First-principles data

Formula	Symmetry	System	Functional	Remark	Result	expt.
FePtMn2	F-43m, #216	-	AM05	-	net magnetic moment 1.94 μB/atom	-
TiMoAlC	P-3m1	+3% biaxial strain in the (0001) plane, other dimensions held	PET-OMat-S (machine-learned potential)	-	lowest optical phonon at the zone centre (negative if imaginary) 83.35 cm⁻¹	-
ordered Cs0.5Rb0.5H	P4/mmm, #123	-	GGA-PBEsol	-	mean electron effective mass 0.38 m_e	-
calcite-type manganese(II) carbonate	-	(10-10) plane strained biaxially by -1.5%	GGA-PBE	doubtful	hole mass (harmonic mean over directions) 3.379 m_e	-
EuRu2CGe	Cmcm, #63	-	PBE+U	-	lattice constant a 4.085 Å; lattice constant b 11.07 Å; lattice constant c 7.344 Å	-
As3N5	Imm2, #44	(100) plane strained biaxially by +1.2%	PBE0@PBE	-	calculated band gap 3.09 eV	-
TaSbO5	Cmmm, #65	-	SevenNet-l3i5 (machine-learned potential)	-	volume 14.1 Å³/atom	-
In3P2As	Imm2, #44	-	PET-OMAD-S+D3(BJ) (machine-learned potential)	-	elastic Debye temperature 266.7 K	-
CaCO3	Pnma	+1.6% biaxial strain in the (001) plane	HSE06@PBE	-	calculated band gap 7.08 eV	-
Mn2Ga7Pb3	C2/c, #15	-	GGA-PBE	-	formation energy 0.07 eV/atom	-
LaScAl2O6	Imm2, #44	+1.5% uniaxial strain parallel to [001]	PET-OMat-S (machine-learned potential)	-	volume 10.6 Å³/atom	-
MgMnSeTe	Pm	-1% uniaxial strain along [001]	GGA-PBEsol	-	volume 21.8 Å³/atom	-
W3MoSe7Te	Cm	-	GGA-PBE	-	calculated smallest direct gap 1.156 eV	-
ordered Ta0.5Nb0.5Te2	P-6m2, #187	(0001) plane strained biaxially by +2%	rev-vdW-DF2	-	strain normal to the (0001) plane -0.927 %	-
Ba2CaTi3O9	P-3m1, #164	at the lattice parameters of Ba2SrTi3O9	vdW-DF-C09	-	hole mass (harmonic mean over directions) 1.123 m_e	-
HfSnTe4	P2/m, #10	-	rev-vdW-DF2	-	density 7.039 g/cm³; mean distance to the nearest neighbour 2.901 Å; lattice constant a 6.537 Å; lattice constant b 3.950 Å; lattice constant c 7.380 Å; β of the conventional cell 91.29 °	-
WReS2Te2	P-6m2	-	rev-vdW-DF2	doubtful: it includes the strain energy of another functional's geometry	formation energy -0.24 eV/atom	-
Y3Ti3Al2C2	P4mm, #99	-	GGA-PBE	-	formation energy -0.36 eV/atom	-
reidite (ZrSiO4)	I41/a	-2% biaxial strain in the (100) plane	GGA-PBEsol	without LO-TO splitting	highest zone-center phonon frequency 904 cm-1	unstrained ZrSiO4 (I41/a): highest zone-centre phonon 887 cm⁻¹ (298 K, Raman)
h-boron nitride	-	(0001) plane strained biaxially by +1.5%	r2SCAN+rVV10	-	calculated band gap 3.99 eV	unstrained BN (hexagonal, P63/mmc): band gap 6.4 eV (approximate)
ZrWS4	P-6m2	-	GFN1-xTB (tight binding)	doubtful: it relaxed to a cell whose proportions differ from the given one's by over 8%	elastic constant C33 78.72 GPa; elastic constant C44 9.10 GPa	-
rhombohedral potassium niobium oxide	R3m, #160	relaxed from R3m	GGA-PBE	-	formation energy -2.56 eV/atom	KNbO3 (orthorhombic perovskite, Amm2): formation enthalpy -1336 kJ/mol (powder, 298 K, oxide melt solution calorimetry with thermochemical cycle)
zirconium(IV) sulfide	-	2D sheet, isotropic in-plane strain of +2%	SevenNet-0+D3(BJ) (machine-learned potential)	-	energy relative to the unstrained cell 7.767 meV/atom; mean in-plane stress, positive in tension 1.562 N/m	-
RuCoSnAl	P4mm, #99	(001) plane strained biaxially by +2%, remaining dimensions unchanged	r²SCAN	-	density of states within about 0.2 eV of the Fermi level 0.313 states/eV per atom; spin polarisation near the Fermi level 10.99 %; largest spin moment on one atom 0.923 μB	-
SbBN2	P3m1	-	rev-vdW-DF2	doubtful: the result may have an error that comes from the set-up or the analysis	mean distance from the Sb site to its first shell of neighbours 2.217 Å	-
CaMgSn2	P4/mmm, #123	-	GGA-PBE	-	density of states within about 0.2 eV of the Fermi level 0.432 states/eV per atom	-
ScAlO3	I4/mcm	-	r²SCAN	doubtful	hole mass (harmonic mean over directions) 1.125 m_e	-
Pb2SnTiO6	R3m	+0.8% uniaxial strain along [0001]	GGA-PBE	-	hole mass (harmonic mean over directions) 0.915 m_e; energy relative to the unstrained cell 0.397 meV/atom; uniaxial stress, positive in tension 1.348 GPa	-
TlGaAl2Sb4	P-4m2, #115	-	GGA-PBE	-	bulk modulus 42 GPa	-
huntite-type YGa3B4O12	-	-	GGA-PBE	-	lattice constant a 9.550 Å; lattice constant c 7.548 Å; density 4.456 g/cm³; mean distance to the nearest neighbour 1.519 Å	-
PtSe2	-	sheet, +1% uniaxial strain in its plane, at right angles to a shortest lattice vector	DFT-LDA	-	electron affinity 4.61 eV	-
cobalt monoaluminide	P-6m2, #187	-	GGA-PBE	-	net magnetic moment 0.30 μB/atom	-